Simulation summary

InGa₃S₄ [P3m1, no. 156] was studied in PBE+D3(BJ), where its directional harmonic mean hole mass ⟨1/mh*⟩⁻¹ equals 0.365 m_0. Experiment gives GaP (P63mc) a band gap of 2.19 eV (nanostructure, film, 10 K, photoluminescence excitation). Within HSE06@PBE, 2H-GaP is found to have a calculated energy gap of 2.16 eV.